{"compound": "fcc Li", "method": "MEAM (force field)", "volume [Å³/atom]": 21.3, "measured": "volume = 21.35 Å³/atom (diffraction)"}
{"compound": "Pb2SnI6", "space_group": "#156", "system": "under biaxial strain of +3% in the (0001) plane", "method": "PBE0@PBE", "theoretical smallest direct gap [eV]": 3.290}
{"compound": "Mg2Hg4S3Se3", "space_group": "#156", "method": "PET-MAD-S 1.6 (machine-learned potential)", "bulk modulus [GPa]": 50}
{"compound": "Pb2GeSi", "space_group": "C2/m", "method": "PET-OMAD-S (machine-learned potential)", "remark": "without LO-TO splitting", "highest zone-center phonon [cm-1]": 405}
{"compound": "NbWS4", "space_group": "#187", "system": "under biaxial strain of +1.6% in the (0001) plane", "method": "vdW-DF-C09", "theoretical band gap [eV]": 0.00}
{"compound": "Al5GaP6", "space_group": "#157", "system": "under biaxial strain of +1.6% in the (0001) plane", "method": "DFT (PBE)", "lattice constant a [Å]": 6.840, "lattice constant c [Å]": 6.340, "density [g/cm³]": 2.524, "mean distance to the nearest neighbour [Å]": 2.396, "shortest distance from P to its first shell of neighbours [Å]": 2.395, "longest distance from P to its first shell of neighbours [Å]": 2.414}
{"compound": "GeSiC", "space_group": "#44", "system": "under biaxial strain of -1% in the (001) plane", "method": "PET-OMat-S (machine-learned potential)", "energy relative to the unstrained cell [meV/atom]": 1.754, "mean in-plane stress, positive in tension [GPa]": -1.877}
{"compound": "ordered Hf0.5Ti0.5O2", "space_group": "#109", "method": "TPSS", "hole mass (harmonic mean over directions) [m_e]": 2.133}
{"compound": "SiO2", "space_group": "#141", "method": "DFT (LDA)", "electron effective mass [m_e]": 0.43, "measured": "SiO2 (amorphous): electron mass = 0.5 m_e (film, tunnelling effective mass, thermally grown thin oxide, Fowler-Nordheim tunnelling)"}
{"compound": "ordered Sn0.5Ge0.5Se0.25Te0.75", "space_group": "#6", "system": "under biaxial strain of +1% in the (001) plane", "method": "r²SCAN+rVV10", "remark": "doubtful: two programs disagree under rev-vdW-DF2", "lattice constant a [Å]": 4.734}
{"compound": "SbTaSe4", "space_group": "#187", "system": "under biaxial strain of -2% in the (0001) plane", "method": "PBE+D3(BJ)", "density of states within about 0.2 eV of the Fermi level [states/eV per atom]": 0.618, "energy relative to the unstrained cell [meV/atom]": 9.666, "mean in-plane stress, positive in tension [GPa]": -3.378}
{"compound": "Na2CdSnSe4", "space_group": "C2/m", "method": "DFT (PBEsol)", "volume [Å³/atom]": 23.7}
{"compound": "RuCrCN", "space_group": "#186", "system": "under 5 GPa pressure", "method": "DFT (r2SCAN)", "change in volume [%]": -1.713}
{"compound": "BaMnSb2", "space_group": "#139", "system": "+1.5% uniaxial deformation along [110], cell otherwise fixed", "method": "DFT (PBE)", "magnetic moment [μB/atom]": 0.00}
{"compound": "LuYNi4Si4", "space_group": "#12", "system": "under biaxial strain of -0.75% in the (001) plane", "method": "DFT (PBE)", "volume [Å³/atom]": 14.7}
{"compound": "spinel Zr3N4", "method": "SevenNet-0+D3(BJ) (machine-learned potential)", "volume [Å³/atom]": 13.7, "measured": "Zr3N4 (I-43d): volume = 10.94 Å³/atom (diffraction)"}